Simulation summary

[DFT-r2SCAN] Rh2Cm2O7 (space group Fd-3m): field gradient Vzz (Rh) = -6.58 ×10²¹ V/m², field gradient's asymmetry (Rh) = 0.00
[r2SCAN+rVV10] Au2BaSe2 (space group I4_1/amd): field gradient Vzz (Ba) = 4.43 ×10²¹ V/m², field gradient's asymmetry (Ba) = 0.00, quadrupole coupling size (Ba) = 25.3 MHz, highest NQR line (Ba) = 12.6 MHz, field gradient Vzz (Se) = -21.0 ×10²¹ V/m², field gradient's asymmetry (Se) = 0.03
[DFT-r2SCAN] GeOSSr (space group Pbcm): field gradient Vzz (S) = 9.50 ×10²¹ V/m², field gradient's asymmetry (S) = 0.14, quadrupole coupling size (S) = 15.9 MHz, highest NQR line (S) = 7.99 MHz
[DFT-r2SCAN] Y5AgS8 (space group I-4): field gradient Vzz (Ag) = 6.80 ×10²¹ V/m², field gradient's asymmetry (Ag) = 0.00
[r2SCAN+rVV10] K2MgPuSe4 (space group P2/m): field gradient Vzz (Mg) = 0.166 ×10²¹ V/m², field gradient's asymmetry (Mg) = 0.81, quadrupole coupling size (Mg) = 0.798 MHz, highest NQR line (Mg) = 0.218 MHz
[DFT-r2SCAN] FeNTi3 (space group Cmcm): field gradient Vzz (Fe) = -4.99 ×10²¹ V/m², field gradient's asymmetry (Fe) = 0.35, field gradient Vzz (N) = -0.44 ×10²¹ V/m², field gradient's asymmetry (N) = 0.18, quadrupole coupling size (N) = 0.219 MHz, highest NQR line (N) = 0.174 MHz
[DFT-r2SCAN] AlMgZn (space group P-62m): field gradient Vzz (Mg) = -0.18 ×10²¹ V/m², field gradient's asymmetry (Mg) = 0.17, quadrupole coupling size (Mg) = 0.864 MHz, highest NQR line (Mg) = 0.258 MHz, field gradient Vzz (Al) = 0.42 ×10²¹ V/m², field gradient's asymmetry (Al) = 0.31
[DFT-r2SCAN] CoGeV6 (space group Pm-3): field gradient Vzz (V) = -3.30 ×10²¹ V/m², field gradient's asymmetry (V) = 0.82, quadrupole coupling size (V) = 4.15 MHz, highest NQR line (V) = 0.825 MHz, field gradient Vzz (Co) = 1.14 ×10²¹ V/m², field gradient's asymmetry (Co) = 0.42
[DFT-r2SCAN] hcp scandium (space group P6_3/mmc): field gradient Vzz (Sc) = 0.06 ×10²¹ V/m², field gradient's asymmetry (Sc) = 0.00, quadrupole coupling size (Sc) = 0.313 MHz, highest NQR line (Sc) = 0.067 MHz [experimental value: quadrupole coupling = 2.02 MHz (for Sc, for ⁴⁵Sc, at 293 K, by nuclear magnetic resonance, on a polycrystal)]
[DFT-r2SCAN] Ga2Ni13 (space group P-1): field gradient Vzz (Ga) = 2.03 ×10²¹ V/m², field gradient's asymmetry (Ga) = 0.45, quadrupole coupling size (Ga) = 8.40 MHz, highest NQR line (Ga) = 4.34 MHz
[DFT-r2SCAN] Hf2Zn3Zr3 (space group Immm): field gradient Vzz (Hf) = -7.20 ×10²¹ V/m², field gradient's asymmetry (Hf) = 0.69, quadrupole coupling size (Hf) = 587 MHz, highest NQR line (Hf) = 119 MHz
[DFT-r2SCAN] ThPtAl4Ge2 (space group R-3m): field gradient Vzz (Th) = 7.15 ×10²¹ V/m², field gradient's asymmetry (Th) = 0.00, quadrupole coupling size (Th) = 537 MHz, highest NQR line (Th) = 161 MHz, field gradient Vzz (Ge) = -3.17 ×10²¹ V/m², field gradient's asymmetry (Ge) = 0.00